First-principles data

NaNdW2O8 in I-4, neutral W vacancy; r2SCAN (remark: 4f moments left out); change in total cell magnetization due to one vacancy: 2 μB
(10-17)-oriented Sc16O15 surface in R-3m; r2SCAN; surface energy per unit area: 1.20 J m-2
Zr6ZnTe2 in P-62m; r2SCAN; cell volume per atom: 21.8 Å³/atom
SrNbO3 in Pnma, interstitial B; r2SCAN; Δμ_tot of the cell upon incorporation of a single B atom: 0.00 μB
(112)-oriented CdZnTe2 surface in P-4m2; the study of adsorption in HSE06 (starting from r²SCAN+rVV10's structures); CO adsorption energy (HSE06): -0.16 eV
Gd3Ni7B2 in P63/mmc; r2SCAN; modulus of rigidity (G): 70 GPa; modulus of elasticity: 180 GPa
Ti2PTe2 in R-3m; r²SCAN+D4; calculated bandgap: 0.00 eV [observed: band gap = 0 eV (rhombohedral tetradymite type, metallic, no gap)]
Ba2AuInO4 in P4/mmm; HSE06; calculated direct gap Eg^dir: 3.20 eV